Crystal, Symmetry, System, Method, Remark, Estimated energy of Ce³⁺'s 5d-4f emission [eV]
beta-C2S, -, -, "an estimate of Ce³⁺'s light (PBEsol ΔSCF and a learned potential's force constants, scaled to measurement)", -, 2.74
Ba2Sr2Ca2H7Cl4F, Pmm2, -, "an estimate of Ce³⁺'s light (r²SCAN+U ΔSCF and a learned potential's force constants, scaled to measurement)", -, 1.54
Li10SrLa4Al4SiO20, Cm, -, "an estimate of Ce³⁺'s light (PBEsol ΔSCF and a learned potential's force constants, scaled to measurement)", -, 2.99
Sr3Al2N4, Pnna, -, "an estimate of Ce³⁺'s light (PBEsol ΔSCF and a learned potential's force constants, scaled to measurement)", -, 2.26
Na11La3H8O6, Cmmm, -, "an estimate of Ce³⁺'s light (PBEsol ΔSCF and a learned potential's force constants, scaled to measurement)", -, 2.18
CaZn(CO3)2, P-4n2, -, "an estimate of Ce³⁺'s light (PBEsol ΔSCF and a learned potential's force constants, scaled to measurement)", -, 3.10
CaLa5Si12ON21, P1, -, "an estimate of Ce³⁺'s light (r²SCAN+U ΔSCF and a learned potential's force constants, scaled to measurement)", -, 2.41
BaSrSiO4, P3, -, "an estimate of Ce³⁺'s light (r²SCAN+U ΔSCF and a learned potential's force constants, scaled to measurement)", in a strongly distorted host, 3.08
GdSiO3, P2_1/c, -, "an estimate of Ce³⁺'s light (PBEsol ΔSCF and a learned potential's force constants, scaled to measurement)", -, 3.27
LaOI, I4/mmm, -, "an estimate of Ce³⁺'s light (PBEsol ΔSCF and a learned potential's force constants, scaled to measurement)", -, 3.14
BaCaSiO4, P3, -, "an estimate of Ce³⁺'s light (PBEsol ΔSCF and a learned potential's force constants, scaled to measurement)", in a strongly distorted host, 3.04
Lu2Si3O3N4, P-42_1m, -, "an estimate of Ce³⁺'s light (PBEsol ΔSCF and a learned potential's force constants, scaled to measurement)", -, 2.54
Cs2CaAt2I2, I4/mmm, -, "an estimate of Ce³⁺'s light (PBEsol ΔSCF and a learned potential's force constants, scaled to measurement)", -, 3.04
CaLu2O4, Pnma, site: Lu, "an estimate of Ce³⁺'s light (r²SCAN+U ΔSCF and a learned potential's force constants, scaled to measurement)", -, 2.13
SrLuMgGa2S6F, P312, -, "an estimate of Ce³⁺'s light (r²SCAN+U ΔSCF and a learned potential's force constants, scaled to measurement)", -, 2.30
LaYB2O6, P-1, -, "an estimate of Ce³⁺'s light (PBEsol ΔSCF and a learned potential's force constants, scaled to measurement)", -, 3.30